First-principles data

When AlZrCN in R3m is calculated with PBEsol (remark: without LO-TO splitting), the highest-frequency Γ mode without LO–TO splitting is 677 cm^-1.

When TaPd2 intermetallic in Immm (+1.2% isotropic strain within the (001) plane) is calculated with optPBE-vdW, the minimum optical phonon frequency ω_min at the Γ point (imaginary modes negative) is 106.7 cm^-1.

We ran MACE-MPA-0 (machine-learned potential) on LaIrGa3 intermetallic in I4mm and found that its bulk elastic modulus is 75 GPa.

We ran HSE06 on Y2Zn2NiPtGe4 in C222 and found that its enthalpy of formation is -0.71 eV per atom.

We ran DD-RSH-CAM on yttrium indium gallium nitride (YInGa2N4) in I-4 (-3.6% isotropic strain within the (001) plane) and found that its theoretical bandgap is 2.88 eV.

We ran PBEsol on GaInSSe in R3m and found that its minimum optical phonon frequency ω_min at the Γ point (imaginary modes negative) is 48.94 cm^-1.

When barium zirconium oxide (BaZrO3) in R-3c is calculated with TM, the enthalpy of formation is -3.45 eV per atom. Measurements on BaZrO3 (Pm-3m) find a formation enthalpy of -1780 kJ/mol (298 K, Barin's thermochemical tables).

When zirconium sulfide (ZrS2) in P63mc is calculated with vdW-DF-C09, the volume per atom is 21.8 Å³ per atom.

We ran r2SCAN on ZnTaN2 in I41/amd and found that its crystal density is 11.04 g/cm³, its average distance from each atom to its closest neighbor is 2.143 Å, its lattice parameter along the a axis is 4.287 Å, its lattice parameter c is 8.985 Å and its mean bond length between the Zn site and its 6 nearest neighbours is 2.178 Å.

We ran BEEF-vdW on cobalt cadmium nitride (Co3CdN) in Pm-3m and found that its mean density of states in a window of roughly ±0.2 eV centred on EF is 0.910 states/eV per atom, its spin polarization ratio near the Fermi energy is -57.51 % and its largest local magnetic moment (spin contribution) is 1.154 μB.

When ZnSr2O2Br2 in C2/m is calculated with optB86b-vdW, the me* is 0.36 m0.

When titanium germanide (TiGe3) in I4/mmm (keeping the TiGa3 lattice) is calculated with PBEsol, the mean density of states in a window of roughly ±0.2 eV centred on EF is 0.568 states/eV per atom and the average electron speed at the Fermi level is 4.595 10⁵ m/s.

When Y3SnAs4 in Pm-3m is calculated with PET-OMAD-S (machine-learned potential), the arithmetic mean of the Voigt and Reuss shear moduli is 35.63 GPa, the isotropic Young's modulus in the Voigt–Reuss–Hill (VRH) scheme is 92.28 GPa, the ω_max(Γ) of the simulation cell is 191.5 cm^-1, the SnAs–YAs mixing energy (Fm-3m endmembers as reference) is 78.88 meV/atom, the Poisson's ratio (Voigt–Reuss–Hill average) is 0.295 and the aggregate compressional wave velocity VP is 4.548 km/s.

We ran PET-MAD-S 1.6+D3(BJ) (machine-learned potential) on HfSn2GeO8 in Immm and found that its arithmetic mean of the Voigt and Reuss shear moduli is 106.7 GPa, its isotropic Young's modulus in the Voigt–Reuss–Hill (VRH) scheme is 274.7 GPa, its Poisson's ratio (Voigt–Reuss–Hill average) is 0.288, its aggregate compressional wave velocity VP is 6.932 km/s, its aggregate shear-wave velocity VS is 3.784 km/s and its Debye temperature ΘD from the average sound velocity is 557.4 K.

When Sr3As2 in P-3m1 is calculated with PBEsol, the me* is 0.42 m0.

When Ti4IrCu intermetallic in P4/mmm is calculated with HSE06, the minimum optical phonon frequency ω_min at the Γ point (imaginary modes negative) is 104.6 cm^-1.

When Mo3Sn intermetallic in P4/mmm is calculated with PBEsol (remark: without LO-TO splitting), the highest-frequency Γ mode without LO–TO splitting is 254 cm^-1.

When strontium palladium fluoride (SrPdF6) in Fm-3m is calculated with PET-MAD-S 1.6 (machine-learned potential), the volume per atom is 20.0 Å³ per atom.

When Y2PTe in R-3m is calculated with LDA, the mean density of states in a window of roughly ±0.2 eV centred on EF is 0.353 states/eV per atom and the average electron speed at the Fermi level is 6.264 10⁵ m/s.

We ran PBEsol on magnesium palladium selenide (MgPd5Se) in P4/mmm and found that its mean density of states in a window of roughly ±0.2 eV centred on EF is 0.281 states/eV per atom, its arithmetic mean of the Voigt and Reuss shear moduli is 56.51 GPa, its isotropic Young's modulus in the Voigt–Reuss–Hill (VRH) scheme is 150.9 GPa, its elastic modulus C11 is 211.5 GPa, its elastic modulus C12 is 120.5 GPa and its elastic modulus C13 is 126.7 GPa.

When Sc3Pd2Ni intermetallic in P4/mmm (-3% strain along the [110] axis, no transverse cell relaxation) is calculated with optB88-vdW, the mean density of states in a window of roughly ±0.2 eV centred on EF is 0.638 states/eV per atom and the uniaxial stress (tension positive) is -5.601 GPa.

When ZnPb2SSe2 in Imm2 is calculated with TM, the volume per atom is 24.3 Å³ per atom.

When Sc4NSe3 in Cmmm is calculated with PBEsol (remark: without LO-TO splitting), the highest-frequency Γ mode without LO–TO splitting is 417 cm^-1.

When KMg2Cd2P3 in R-3m is calculated with r2SCAN0, the theoretical bandgap is 2.26 eV.